Simulation summary

PBE+D3 predicts that KLaCd2O4 in P4/mmm (-0.5% uniaxial strain along [100]) has an electronic DOS in a window of about ±0.2 eV centered on the Fermi energy of 0.090 states/eV per atom.

GGA-PBEsol gives monoclinic PtNi$_{3}$Si$_{4}$ in No. 6 (-2.4% uniaxial strain along [001]) an electronic DOS in a window of about ±0.2 eV centered on the Fermi energy of 0.249 states/eV per atom, an energy difference ΔE with respect to the unstrained lattice of 3.569 meV/atom and a uniaxial stress (tension positive) of -4.035 GPa.

GGA-PBEsol gives orthorhombic PtCoB$_{2}$ in No. 38 an electronic DOS in a window of about ±0.2 eV centered on the Fermi energy of 0.430 states/eV per atom and an average electron speed at the Fermi level of 3.932 10⁵ m/s.

PBE+D3 gives trigonal CaBa$_{2}$Si$_{6}$ in No. 164 an electronic DOS in a window of about ±0.2 eV centered on the Fermi energy of 0.292 states/eV per atom.

GGA-PBE gives Hf2Ge in I4/mcm (+3% biaxial strain in the (100) plane, other dimensions held) an electronic DOS in a window of about ±0.2 eV centered on the Fermi energy of 0.430 states/eV per atom, an energy difference ΔE with respect to the unstrained lattice of 32.71 meV/atom and a mean biaxial stress (tension positive) of 8.244 GPa.

GGA-PBEsol gives trigonal GaAgCaSb$_{2}$ in No. 156 (-1% biaxial strain in the (10-10) plane) an electronic DOS in a window of about ±0.2 eV centered on the Fermi energy of 0.283 states/eV per atom, an energy difference ΔE with respect to the unstrained lattice of 0.547 meV/atom and a mean biaxial stress (tension positive) of -0.356 GPa.

GFN1-xTB (tight binding) predicts that R8 Ge in R-3 has an electronic DOS in a window of about ±0.2 eV centered on the Fermi energy of 0.094 states/eV per atom, an arithmetic mean of the Voigt and Reuss shear moduli of 34.20 GPa, a Hill Young's modulus E$_{H}$ of 86.18 GPa, a total energy per atom referenced to the hexagonal diamond (lonsdaleite) phase of 147.1 meV/atom, a Poisson's ratio from the Hill-averaged bulk and shear moduli of 0.260 and a theoretical Vickers hardness (H$_{v}$, empirical model) of 5.164 GPa. Experimentally, Ge (Fd-3m) has a shear modulus of 55.3 GPa, a Young's modulus of 132 GPa, a Poisson's ratio of 0.28 and a microindentation hardness of 800 kgf/mm², or 7.85 GPa (single crystal).

PBE+rVV10L gives L12 Ni$_{3}$Ge in No. 221 (remark: doubtful) an electronic DOS in a window of about ±0.2 eV centered on the Fermi energy of 0.473 states/eV per atom.

GGA-PBE gives rhombohedral CrW$_{4}$ in No. 166 (-1% biaxial strain in the (11-20) plane) an electronic DOS in a window of about ±0.2 eV centered on the Fermi energy of 0.540 states/eV per atom, an energy difference ΔE with respect to the unstrained lattice of 5.169 meV/atom and a mean biaxial stress (tension positive) of -5.273 GPa.

GGA-PBEsol predicts that trigonal MoWTa in No. 156 has an electronic DOS in a window of about ±0.2 eV centered on the Fermi energy of 0.790 states/eV per atom and an average electron speed at the Fermi level of 5.496 10⁵ m/s.

GGA-PBE predicts that Ag has an electronic DOS in a window of about ±0.2 eV centered on the Fermi energy of 0.275 states/eV per atom, an average electron speed at the Fermi level of 13.90 10⁵ m/s, an arithmetic mean of the Voigt and Reuss shear moduli of 27.13 GPa, a Hill Young's modulus E$_{H}$ of 74.09 GPa, an elastic stiffness coefficient c$_{11}$ of 111.0 GPa and an elastic stiffness coefficient c$_{12}$ of 81.84 GPa. Measurements on it find a shear modulus of 30.3 GPa (293 K, isotropic aggregate), a Young's modulus of 83 GPa (bulk reference value), a C11 of 124 GPa (single crystal, 300 K) and a C12 of 94 GPa (fcc, single crystal, 300 K).

AM05 predicts that orthorhombic Ga$_{4}$AsBi$_{3}$ in No. 38 has an electronic DOS in a window of about ±0.2 eV centered on the Fermi energy of 0.128 states/eV per atom.

GGA-PBEsol gives orthorhombic Hf$_{2}$TiSi$_{6}$ in No. 21 an electronic DOS in a window of about ±0.2 eV centered on the Fermi energy of 0.382 states/eV per atom.

PW91 predicts that zinc-blende NbN in F-43m has an electronic DOS in a window of about ±0.2 eV centered on the Fermi energy of 0.692 states/eV per atom and an average electron speed at the Fermi level of 3.735 10⁵ m/s.

r²SCAN gives orthorhombic Mo$_{3}$V$_{3}$Ti$_{2}$ in No. 25 an electronic DOS in a window of about ±0.2 eV centered on the Fermi energy of 1.142 states/eV per atom.

optB88-vdW gives cubic ordered Zr$_{0.75}$Ti$_{0.25}$C in No. 221 (on the lattice of HfZr3C4) (remark: doubtful) an electronic DOS in a window of about ±0.2 eV centered on the Fermi energy of 0.142 states/eV per atom.

RPBE gives cubic Fe in No. 229 (started as Fmmm) an electronic DOS in a window of about ±0.2 eV centered on the Fermi energy of 1.034 states/eV per atom, an average electron speed at the Fermi level of 3.580 10⁵ m/s, a spin polarization around the Fermi energy of 27.64 %, a maximum local spin moment of 2.366 μ_B and an energy relative to the body-centred cubic (bcc) structure of 0.07 meV/atom. In experiments on it, the ordered moment is 2.175 μB (α, for Fe, 300 K, spin moment).

revPBE+D3(BJ) predicts that tetragonal LaC2 in I4/mmm (at 6 GPa) has an electronic DOS in a window of about ±0.2 eV centered on the Fermi energy of 0.323 states/eV per atom and an average electron speed at the Fermi level of 7.508 10⁵ m/s.

GGA-PBEsol gives hexagonal TaSiC$_{2}$ in No. 186 an electronic DOS in a window of about ±0.2 eV centered on the Fermi energy of 0.343 states/eV per atom.

GGA-PBEsol predicts that rhombohedral MgAg in No. 166 has an electronic DOS in a window of about ±0.2 eV centered on the Fermi energy of 0.317 states/eV per atom, a direction-averaged ω$_{p}$ of 8.260 eV, a ħω_p,ab of 8.020 eV, a Drude plasma frequency for light polarized along c of 8.721 eV, a bulk resistivity × MFP, directional mean of 9.066 10⁻¹⁶ Ω m² and a ρλ perpendicular to the c-axis of 9.152 10⁻¹⁶ Ω m².

GGA-PBEsol gives monoclinic NiRu$_{2}$HfSi$_{4}$ in No. 6 an electronic DOS in a window of about ±0.2 eV centered on the Fermi energy of 0.328 states/eV per atom.

GGA-PBEsol gives orthorhombic Co$_{3}$Fe in No. 47 (-1% uniaxial strain along [010]) an electronic DOS in a window of about ±0.2 eV centered on the Fermi energy of 1.009 states/eV per atom, an average electron speed at the Fermi level of 3.018 10⁵ m/s, a spin polarization around the Fermi energy of -54.75 %, a maximum local spin moment of 2.439 μ_B, an energy difference ΔE with respect to the unstrained lattice of 0.488 meV/atom and a uniaxial stress (tension positive) of -1.404 GPa.

GGA-PBEsol gives orthorhombic ordered VSn$_{0.5}$Si$_{0.5}$H in No. 25 an electronic DOS in a window of about ±0.2 eV centered on the Fermi energy of 0.469 states/eV per atom.

GGA-PBEsol predicts that La3Ag in P63/mmc has an electronic DOS in a window of about ±0.2 eV centered on the Fermi energy of 1.288 states/eV per atom.